DFT results

Within r2SCAN meta-GGA, VCo3 (space group P63/mmc) (-3% biaxial strain in the (10-10) plane) is found to have a c-axis lattice parameter of 11.64 Å, a D_calc of 9.380 g/cm³, a mean nearest-neighbour (NN) spacing of 2.372 Å, a distance from vanadium to the closest atom in its first coordination shell of 2.374 Å, a longest V–neighbour distance in the first coordination sphere of 2.485 Å and a strain along the (10-10) plane normal of 2.036 %. Experiment gives unstrained VCo3 (P63/mmc) a = 5.032, c = 12.27 Å (diffraction).
Within GW (G0W0@PBE), C2N2S (space group No. 61) (biaxial ε∥ = +3%, (100) plane) is found to have a calculated VBM–CBM gap of 6.96 eV.
Within HSE06 hybrid DFT, MnEr2BaO5 (space group No. 71) is found to have a net magnetization of 1.20 μ_B/atom.
Within BLYP, Zn2SrO3 (space group No. 71) is found to have a calculated VBM–CBM gap of 1.52 eV.
Within r2SCAN meta-GGA, Al2Zn5 (space group No. 139) (under an applied pressure of 2.5 GPa) is found to have a DOS near EF (about ±0.2 eV) of 0.244 states/eV per atom.
Bi3InAg2 (space group No. 38) was studied in DFT-LDA, where its DOS near EF (about ±0.2 eV) equals 0.440 states/eV per atom.
Within MACE-MPA-0 (machine-learned potential), TaYMg2O6 (space group No. 146) is found to have a C44 of 74.08 GPa, a polycrystalline Poisson's ratio ν (Hill average) of 0.271, a vL (polycrystal) of 6.468 km s⁻¹, a transverse elastic wave velocity in the polycrystal of 3.628 km s⁻¹ and a Debye characteristic temperature from elastic data of 524.3 K.
Within vdW-DF, Ni3RuCu3Mo (space group No. 39) (remark: doubtful: it includes the strain energy of another functional's geometry) is found to have a total-energy difference E − E(ordered Pmm2) of -50.29 meV/atom.
Within r2SCAN meta-GGA, SnAlFe6C2 (space group No. 123) (P4/mmm atomic arrangement with 67% mixed pairs) is found to have a D_calc of 7.388 g/cm³ and a mean nearest-neighbour (NN) spacing of 2.076 Å.
CdSr2GeN (space group No. 11) (biaxially strained by -3% in the (001) plane, cell otherwise fixed) was studied in vdW-DF2, where its DOS near EF (about ±0.2 eV) equals 0.431 states/eV per atom.
ordered Sn0.5Si1.5O3 (space group No. 146) (keeping the SnGe3O6 lattice) was studied in rev-vdW-DF2, where its C33 equals 13.59 GPa, its C44 equals 7.92 GPa and its polycrystalline Poisson's ratio ν (Hill average) equals 0.214.
Within DFT (PBEsol), scheelite-type samarium orthoarsenate is found to have an enthalpy of formation of -2.23 eV per atom.